Simulation summary

orthorhombic Au2ZnGeSe4 [No. 31]
functional: SCAN0
calculated band gap: 2.08 eV

rhombohedral TaMoNiAl9 [No. 146]
functional: r2SCAN
calculated band gap: 0.00 eV

monoclinic Au2Cu3 [No. 12]
functional: EAM (force field)
remark: without LO-TO splitting
highest zone-center phonon frequency: 188 cm⁻¹

orthorhombic Mg3PdAu5Zn3 [No. 44]
functional: v2-sregTM
density of states within about 0.4 eV of the Fermi level: 0.262 states/eV per atom

Mg6SnSiNF [F-43m], -2.4% uniaxial strain along [111], other dimensions held
functional: LDA+SOC
energy relative to the unstrained cell: 4.002 meV/atom
uniaxial stress, positive in tension: -3.503 GPa

C4H6N4O3Se2 [P-1]
functional: r2SCAN+D3(BJ)
volume: 11.1 Å³ per atom

LaSb [F-43m]
functional: rSCAN
calculated band gap: 1.49 eV
experiment: LaSb (NaCl type, Fm-3m): band gap 0 eV (a metal, no gap)

trigonal Ce2S2Te [No. 164], lattice fixed to that of Lu2S2Te
functional: r2SCANh
net magnetic moment: 0.40 μB per atom

monoclinic In2S3 [No. 9], -4.5% uniaxial strain parallel to [010]
functional: r2SCAN
volume: 26.3 Å³ per atom
experiment: unstrained In2S3 (R-3c): volume 21.83 Å³/atom (diffraction)

monoclinic Zr4Ti4CuAg3 [No. 8], (010)-plane biaxial strain: +3%, cell clamped out of plane
functional: r2SCAN
mean distance to the nearest neighbour: 2.854 Å
shortest distance from Zr to its first shell of neighbours: 2.972 Å
longest distance from Zr to its first shell of neighbours: 3.195 Å

orthorhombic TiNbNi2Cu [No. 40]
functional: r2SCAN+rVV10
volume: 13.5 Å³ per atom

orthorhombic K2TlPO4 [No. 44], (001)-plane biaxial strain: +1.5%, cell clamped out of plane
functional: HSE06+BSE
binding energy of the lowest direct exciton: 1.019 eV
energy of the lowest bright exciton: 4.019 eV
refractive index at 589 nm with excitons: 1.924

tetragonal Pb3SnSe4 [No. 139]
functional: LDA
reflectance at 589 nm: 61.62 %
refractive index at 589 nm: 5.897
extinction coefficient at 589 nm: 3.727
refractive index at 193 nm: 1.029
extinction coefficient at 193 nm: 1.436

LiHfRhGe [F-43m]
functional: vdW-DF-C09
bulk modulus: 149 GPa

tetragonal CoNi3 [No. 129]
functional: PBEsol
density of states within about 0.2 eV of the Fermi level: 1.383 states/eV per atom
spin polarisation near the Fermi level: -76.28 %
shear modulus (Hill average): 112.0 GPa
Young's modulus (Hill average): 290.0 GPa
elastic constant C11: 422.6 GPa
elastic constant C12: 91.53 GPa

tetragonal MgPdAu6 [No. 139], biaxial ε_∥ = -2.4%, (001) plane
functional: r2SCAN
remark: doubtful
energy relative to the unstrained cell: 6.378 meV/atom

cubic Ni3AuN [No. 221]
functional: PBEsol+DMFT
largest lasting moment of a d shell in the paramagnet: 0.279 μB
largest instantaneous moment of a d shell: 1.068 μB
mass enhancement of the quasiparticles: 1.848

trigonal BaZnS2O8 [No. 147]
functional: PBEsol
formation energy: -1.95 eV per atom

β-Si3N4, -2.4% uniaxial strain parallel to [0001]
functional: PBEsol
remark: without LO-TO splitting
highest zone-center phonon frequency: 1064 cm⁻¹
experiment: unstrained Si3N4 (P63/m): highest zone-centre phonon 1047 cm⁻¹ (Raman)

tetragonal W4Ru5Al [No. 123]
functional: r2SCAN
density: 14.52 g/cm³
mean distance to the nearest neighbour: 2.670 Å
lattice constant a: 2.862 Å
lattice constant c: 17.70 Å
mean distance from the W site to its first shell of neighbours: 2.832 Å

rhombohedral Sb2Te3 [No. 166]
functional: LDA
remark: doubtful
density of states within about 0.2 eV of the Fermi level: 0.335 states/eV per atom

Ca2Co2Cu [Immm], spins up-up-down
functional: r2SCAN
net magnetic moment: 0.15 μB per atom

hexagonal LaGe4C4 [No. 187]
functional: HSE06
density of states within about 0.2 eV of the Fermi level: 0.301 states/eV per atom

hübnerite (MnWO4)
functional: SCAN
calculated band gap: 1.31 eV

VPt [P4/mmm]
functional: LDA (VWN)
density of states within about 0.2 eV of the Fermi level: 0.722 states/eV per atom
mean Fermi velocity: 4.460 10⁵ m/s

monoclinic ordered InAs0.25Sb0.75 [No. 7]
functional: HSE06
remark: doubtful: it includes the strain energy of another functional's geometry
energy relative to the I-42m order: 2.365 meV/atom

orthorhombic AuS2I [No. 20]
functional: PET-OMat-S+D3(BJ) (machine-learned potential)
volume: 28.1 Å³ per atom

tetragonal HfAu5Zn4 [No. 123], (001)-plane biaxial strain: +2%, cell clamped out of plane
functional: r2SCAN
remark: doubtful
energy relative to the unstrained cell: 10.89 meV/atom

alpha-Ge
functional: r2SCAN
bulk modulus: 71 GPa
experiment: bulk modulus 74.9 GPa (diamond, 0 K)

cubic MgTaRuCu [No. 216]
functional: MACE-MPA-0 (machine-learned potential)
bulk modulus: 161 GPa

tetragonal SrCu4Ge3 [No. 123]
functional: PBEsol+D3(BJ)
density of states within about 0.2 eV of the Fermi level: 0.402 states/eV per atom

AlBi3Mo4N12 [C2]
functional: PET-OMAD-S (machine-learned potential)
bulk modulus: 91 GPa